breithauptite (NiSb), +2% axial strain in the [0001] direction by DFT (PBEsol) -> volume 17 Å³/atom; vs experimental value: unstrained NiSb (P63/mmc): volume 17.28 Å³/atom (diffraction)